Calculated properties

monoclinic GaTe (C2/m)
functional: MS2
remark: without LO-TO splitting
highest zone-center phonon: 281 cm-1
lab value: highest zone-centre phonon = 283.8 cm⁻¹ (monoclinic, angle-resolved polarized Raman)

cubic CdO (Fm-3m)
functional: HSEsol
remark: without LO-TO splitting
highest zone-center phonon: 267 cm-1
lab value: highest zone-centre phonon = 262 cm⁻¹ (rocksalt, infrared measurements)

monoclinic MnWO4 (P2/c)
functional: GGA-PBE
remark: without LO-TO splitting
highest zone-center phonon: 789 cm-1
lab value: highest zone-centre phonon = 885 cm⁻¹ (wolframite, 298 K, highest Raman-active mode, Ag; infrared modes not listed, Raman spectroscopy)

perovskite KTaO3
functional: rVV10
remark: without LO-TO splitting
highest zone-center phonon: 523 cm-1
lab value: highest zone-centre phonon = 543 cm⁻¹ (powder, 300 K, infrared reflectivity)

CsCl-type CsBr
functional: rVV10
remark: without LO-TO splitting
highest zone-center phonon: 77 cm-1
lab value: highest zone-centre phonon = 76.39 cm⁻¹ (measured phonon dispersion)

scheelite-type SrMoO4 (I41/a)
functional: vdW-DF3-opt2
remark: without LO-TO splitting
highest zone-center phonon: 875 cm-1
lab value: highest zone-centre phonon = 887 cm⁻¹ (powder, Raman)

zinc-blende GaSb
functional: GGA-PBE
remark: without LO-TO splitting
highest zone-center phonon: 210 cm-1
lab value: highest zone-centre phonon = 225.6 cm⁻¹ (zinc blende, Raman scattering)

rutile MnF2 (P42/mnm)
functional: OFR2
remark: without LO-TO splitting
highest zone-center phonon: 464 cm-1
lab value: highest zone-centre phonon = 476 cm⁻¹ (polarized Raman scattering at room temperature)

rock-salt NaCl (Fm-3m)
functional: LAK
remark: without LO-TO splitting
highest zone-center phonon: 185 cm-1
lab value: NaCl (Fm-3m): highest zone-centre phonon = 164 cm⁻¹ (film, far-infrared transmission)

kyawthuite (BiSbO4) (C2/c)
functional: AM05
remark: without LO-TO splitting
highest zone-center phonon: 736 cm-1
lab value: highest zone-centre phonon = 783 cm⁻¹ (powder, Raman)

monoclinic K3GdF6 (P21/c)
functional: optB88-vdW
remark: without LO-TO splitting
highest zone-center phonon: 450 cm-1

scheelite-type BaWO4
functional: r2SCAN, harmonic
remark: without LO-TO splitting
highest zone-center phonon: 938 cm-1
lab value: highest zone-centre phonon = 924 cm⁻¹ (scheelite, tetragonal, powder, Raman)

cubic PbF2
functional: r2SCAN+rVV10
remark: without LO-TO splitting
highest zone-center phonon: 256 cm-1
lab value: highest zone-centre phonon = 257 cm⁻¹ (300 K, Raman scattering)

rock-salt RbF (Fm-3m)
functional: B3LYP
remark: without LO-TO splitting
highest zone-center phonon: 138 cm-1
lab value: highest zone-centre phonon = 156 cm⁻¹ (far-infrared reflection)

tetragonal Ca12Al14O33 (I-4)
functional: PET-MAD, harmonic, on a structure that the potential relaxed and DFT didn't
remark: without LO-TO splitting
highest zone-center phonon: 926 cm-1

cubic BP
functional: vdW-DF-cx
remark: without LO-TO splitting
highest zone-center phonon: 804 cm-1
lab value: highest zone-centre phonon = 794 cm⁻¹ (zinc blende, 300 K, Raman scattering)

rhombohedral Bi2MnTe4 (R-3m)
functional: SCAN
remark: without LO-TO splitting
highest zone-center phonon: 149 cm-1

wulfenite (PbMoO4)
functional: revTPSS
remark: without LO-TO splitting
highest zone-center phonon: 857 cm-1
lab value: highest zone-centre phonon = 866 cm⁻¹ (powder, Raman)

CaF2 (Fm-3m)
functional: vdW-DF3-opt2
remark: without LO-TO splitting
highest zone-center phonon: 324 cm-1
lab value: highest zone-centre phonon = 323 cm⁻¹ (fluorite, single crystal, 300 K, Raman spectroscopy)

corundum-type Mg4Ta2O9
functional: vdW-DF3-opt2
remark: without LO-TO splitting
highest zone-center phonon: 800 cm-1
lab value: highest zone-centre phonon = 823 cm⁻¹ (powder, 84 K, Raman scattering)

T′-Nd2CuO4 (I4/mmm)
functional: r2SCAN+U, harmonic
remark: without LO-TO splitting
highest zone-center phonon: 513 cm-1
lab value: highest zone-centre phonon = 510 cm⁻¹ (single crystal, 300 K, infrared reflectance)

zircon-type YVO4
functional: MS2
remark: without LO-TO splitting
highest zone-center phonon: 908 cm-1
lab value: highest zone-centre phonon = 891 cm⁻¹ (powder, FT-Raman)

ceria (CeO2)
functional: optB88-vdW
remark: without LO-TO splitting
highest zone-center phonon: 426 cm-1
lab value: highest zone-centre phonon = 465 cm⁻¹ (fluorite)

chalcopyrite ZnGeP2 (I-42d)
functional: r2SCAN-L
remark: without LO-TO splitting
highest zone-center phonon: 386 cm-1
lab value: highest zone-centre phonon = 399 cm⁻¹ (optical phonon spectroscopy)